WMoC in Pnc2, under uniaxial strain of +3% in the [100] direction, other dimensions fixed; r2SCAN; electronic DOS in a window of about ±0.4 eV centered on the Fermi energy: 0.516 states/eV per atom; E_strained − E_unstrained: 17.51 meV per atom; uniaxial normal stress (compression negative): 14.75 GPa
VNbO4 in Pc, (001) in-plane biaxial strain of -1.6%; PBEsol; electronic DOS in a window of about ±0.4 eV centered on the Fermi energy: 0.410 states/eV per atom; spin polarisation in the vicinity of the Fermi level: 70.07 %; largest local spin magnetic moment μ_spin: 1.612 μ_B; E_strained − E_unstrained: 6.823 meV per atom; mean biaxial stress (tension positive): -5.997 GPa
Mo6C5 in C2/m, +0.8% biaxial strain in the (001) plane; PW91; electronic DOS in a window of about ±0.4 eV centered on the Fermi energy: 0.608 states/eV per atom
wolframite-type FeWO4, +1% strain applied along the [001] axis; PBEsol; electronic DOS in a window of about ±0.4 eV centered on the Fermi energy: 0.473 states/eV per atom; spin polarisation in the vicinity of the Fermi level: -99.60 %; largest local spin magnetic moment μ_spin: 3.545 μ_B; E_strained − E_unstrained: 0.691 meV per atom; uniaxial normal stress (compression negative): 2.109 GPa [expt.: unstrained FeWO4 (P2/c): ordered moment 4.75 μB (for Fe, 30 K, neutron powder diffraction)]
ZrTiAs2 in P-6m2, P-6m2 order with 27% unlike pairs; PBEsol; electronic DOS in a window of about ±0.4 eV centered on the Fermi energy: 0.423 states/eV per atom
HfZr3Se8 in Pmmm; PBEsol (remark: doubtful); electronic DOS in a window of about ±0.4 eV centered on the Fermi energy: 0.416 states/eV per atom
MnCoGa2 in I4/mmm, -0.75% strain applied along the [001] axis; PBEsol; electronic DOS in a window of about ±0.4 eV centered on the Fermi energy: 0.680 states/eV per atom; largest local spin magnetic moment μ_spin: 2.530 μ_B; E_strained − E_unstrained: 0.217 meV per atom; uniaxial normal stress (compression negative): -0.552 GPa
ordered Mo0.75W0.25Si2 in Immm; LDA; electronic DOS in a window of about ±0.4 eV centered on the Fermi energy: 0.129 states/eV per atom